According to PBE+D3(BJ), the (100) face of AgLaOS (P4/nmm, tetragonal) (4.0 Å film) has a valence band maximum below the vacuum level of 4.80 eV.
At the DFT-PBEsol level, the (010) face of ordered Hf₀.₅Zr₀.₅O₂ (P2₁/m, monoclinic) (7.1 Å film) shows a conduction band minimum below the vacuum level of 2.37 eV.
At the DFT (LDA) level, the (100) face of ordered MgSn₀.₅Si₀.₅N₂ (I-4, tetragonal) (4.7 Å film) shows a valence band maximum below the vacuum level of 4.77 eV.
At the DFT-PBEsol level, Al₂LaO₆Y (I-42m, tetragonal) shows a lattice parameter a of 5.257 angstrom, a c-axis lattice parameter of 7.538 angstrom, a density ρ of 6.022 g/cm3, an average nearest-neighbor distance of 1.993 angstrom and an average bond length from Al to its 6 closest atoms of 1.894 angstrom.
At the r²SCAN+rVV10 level, the (110) surface of NiCu2 (Fm-3m) (11.3 Å film) shows an electron work function of 4.82 eV.
According to DFT-PBE, zinc blende AlP has a lattice parameter a of 5.512 angstrom. As measured, it has a = 5.463 Å.
According to PBEsol+SOC, a 2D form of S₄Te₂W₃ (remark: doubtful: it includes the strain energy of another functional's geometry) has a ΔE_f of -0.58 eV per atom.
At the DFT-PBE level, ordered Hf₀.₇₅Zr₀.₂₅C (Pmmm, orthorhombic) shows a N(E) within ~0.4 eV of E_F of 0.146 states/eV per atom.
At the DFT (LDA) level, Ge₃Si₂Sn (P3m1, trigonal) shows a N(E) within ~0.4 eV of E_F of 0.080 states/eV per atom.
At the MACE-MPA-0 (machine-learned potential) level, the neutral point defect Si_C (site 8 of 8) in C₄MoSi₃ (Cm, monoclinic) (32-atom cell, from the pure elements) shows a defect formation enthalpy ΔH_f of 3.39 eV.
At the DFT-PBE level, the (100) face of ordered In₀.₆Ga₀.₄ (I4/mmm, tetragonal) (6.9 Å film) shows an electron work function of 4.14 eV.
According to MACE-MPA-0 (machine-learned potential), the (11-20) face of rhombohedral perovskite AlBiO₃ (10.7 Å film) has a surface energy of 0.76 J m⁻².